Simulation summary

Crystal	Symmetry	Case	Functional	Remark	Result	lab value
NaAg3SnTe4	No. 215	-	r2SCAN	-	enthalpy of formation -0.18 eV atom⁻¹	-
HI3	No. 11	-	r2SCAN+D3(BJ)	-	enthalpy of formation -0.21 eV atom⁻¹	-
α-niobium(IV) oxide	-	at 6 GPa	r2SCAN	-	lowest optical-branch frequency at the BZ center (negative for an imaginary mode) 66.75 1/cm	-
HP-clinoenstatite magnesium metasilicate	-	+1% biaxial strain in the (100) plane	rigid-ion Morse (force field)	-	⟨σ_∥⟩ (tension positive) 1.854 GPa	-
CaPdAs	No. 187	-	GW (G0W0@PBEsol)	-	N(E) within ~0.2 eV of E_F 0.426 states/eV per atom; average Fermi velocity 6.434 10⁵ m/s	-
Ti2MnIr2PdIn2	No. 115	-	PET-OMat-S (machine-learned potential)	without LO-TO splitting	ω_max(Γ) 254 1/cm	-
N-diniobium pentoxide	-	-2.4% biaxial strain in the (001) plane	r2SCAN+D3(BJ)-ATM	-	E_strained − E_unstrained 19.82 meV atom⁻¹; ⟨σ_∥⟩ (tension positive) -9.278 GPa	-
LaZrN2	No. 166	+0.75% biaxial strain in the (0001) plane	WC	-	N(E) within ~0.2 eV of E_F 0.275 states/eV per atom; average Fermi velocity 7.249 10⁵ m/s	-
Ag2Cd3Sn	No. 12	-	PBEsol	-	enthalpy of formation 0.01 eV atom⁻¹	-
In3P2Sb	No. 157	-	r2SCAN	-	volume per atom 28.6 Å³ per atom	-
MgCuZn2Se4	No. 121	-2% uniaxial strain along [100]	PBEsol	-	volume per atom 22.6 Å³ per atom	-
MoInO4	Cmmm	-	HSEsol	-	computed E_gap 1.87 eV	-
CH4N2Se	P-421m	+3% biaxial strain in the (001) plane, other dimensions held	r2SCAN+D4	doubtful: the result may have an error that comes from the set-up or the analysis	electron band mass 2.04 m_e	-
Heusler TiCo2Al	-	+3% uniaxial strain along [001]	LDA+SOC	-	N(E) within ~0.2 eV of E_F 0.863 states/eV per atom; maximum local spin moment 0.009 μB	unstrained TiCo2Al (Fm-3m): ordered moment = 0.35 μB (for Co)
Ag2AlGaSe4	No. 82	-	HSE06	-	optical absorption threshold at 10 per micron 3.265 eV; optical reflectivity at a wavelength of 589 nm 21.38 %; refractive index at a wavelength of 589 nm 2.719; extinction coefficient at 589 nm 0.061; refractive index at a wavelength of 193 nm 2.372; extinction coefficient at 193 nm 1.581	-
PbMgSe2	No. 8	-	M06-2X	-	computed E_gap 3.95 eV	-